Computed values

Cu4AgLa in F-43m, no. 216 by vdW-DF3-opt1 -> formation energy from the elements -0.18 eV per atom
Pt4Ag3 in I4/mmm by DFT-LDA (remark: doubtful: it includes the strain energy of another functional's geometry) -> formation energy from the elements 0.05 eV per atom
MoTiZrN3 in Imm2, no. 44 by r2SCAN meta-GGA -> formation energy from the elements -1.37 eV per atom
Al6Pt3NbTa2 in Cmmm, no. 65 by HSE06 hybrid DFT -> formation energy from the elements -0.73 eV per atom
CsSrSb in P4/nmm by PET-OMat-S+D3(BJ) (machine-learned potential) -> formation energy from the elements -0.79 eV per atom
Ta3NaCs2O9 in P-3m1, no. 164 by MACE-MPA-0 (machine-learned potential) -> formation energy from the elements -2.60 eV per atom
ScCu2 in P6/mmm by DFT-LDA (remark: doubtful: it includes the strain energy of another functional's geometry) -> formation energy from the elements -0.20 eV per atom
SnPbIn2KRb in Imm2, no. 44 by DFT (PBEsol) -> formation energy from the elements -0.22 eV per atom
Ag2HgSiTeSe3 in Pmn21 by r2SCAN meta-GGA -> formation energy from the elements -0.27 eV per atom
Al3Pt4W in P4/mmm, no. 123 by r2SCAN+SOC -> formation energy from the elements -0.73 eV per atom
Mo2CSi in Pmn21, no. 31 by HSE06 hybrid DFT -> formation energy from the elements -0.09 eV per atom
Zn3CdSSe3 in P3m1, no. 156 by HSE06 hybrid DFT (remark: doubtful: it includes the strain energy of another functional's geometry) -> formation energy from the elements -0.82 eV per atom
CdNa2SiS3Te in Cm, no. 8 by DFT-LDA (remark: doubtful: it includes the strain energy of another functional's geometry) -> formation energy from the elements -0.80 eV per atom
SnScTe3 in P-31m, no. 162 by SCAN+rVV10 -> formation energy from the elements -0.70 eV per atom
ZnTa5 in P-62m, no. 189 by r2SCAN meta-GGA -> formation energy from the elements 0.23 eV per atom
Ga3AgBa in I4mm, no. 107 by optB88-vdW -> formation energy from the elements -0.42 eV per atom
Mg5S4Te in I-4m2, no. 119 by TM -> formation energy from the elements -1.32 eV per atom
Ge3SSe2 in C2/c, no. 15 by PET-OMAD-S (machine-learned potential) -> formation energy from the elements -0.25 eV per atom
LiNaRb2S2 in P-4m2, no. 115 by DFT-LDA (remark: doubtful: it includes the strain energy of another functional's geometry) -> formation energy from the elements -1.23 eV per atom
AlSb2O4Br in P4/mmm, no. 123 by DFT-LDA -> formation energy from the elements -1.87 eV per atom
Zn2CuSc in Fm-3m, no. 225 by r2SCAN+SOC -> formation energy from the elements -0.28 eV per atom
AgScS2 in P3m1, no. 156 by r2SCAN meta-GGA -> formation energy from the elements -1.43 eV per atom
InLuSe2 in R3m, no. 160 by HSE06 hybrid DFT -> formation energy from the elements -1.40 eV per atom
Rh2Mn2YLaP4 in C222, no. 21 by DFT (PBEsol) -> formation energy from the elements -1.09 eV per atom
Al5Ag3 in Amm2, no. 38 by r2SCAN meta-GGA -> formation energy from the elements 0.01 eV per atom
InAg5 in P-6m2, no. 187 by DFT (PBEsol) -> formation energy from the elements 0.03 eV per atom
Mg2SCl2 in P-3m1 by HSE06+D3(BJ) -> formation energy from the elements -1.96 eV per atom
MoTiTe4 in Pmmn, no. 59 by DFT-LDA (remark: doubtful: it includes the strain energy of another functional's geometry) -> formation energy from the elements -0.39 eV per atom
A15 GaMo3 in Pm-3n, no. 223 by SCAN -> formation energy from the elements -0.20 eV per atom; vs lab value: formation enthalpy -66.4 kJ/mol (powder, high-temperature direct synthesis calorimetry)
MoMn2O6 in P-31m by DFT (PBEsol) (remark: doubtful) -> formation energy from the elements -1.84 eV per atom
AgAuCl6 in P312, no. 149 by r2SCAN+SOC -> formation energy from the elements -0.35 eV per atom
NiMn2Co in P4/mmm, no. 123 by DFT (PBEsol) (remark: not the ground state) -> formation energy from the elements 0.02 eV per atom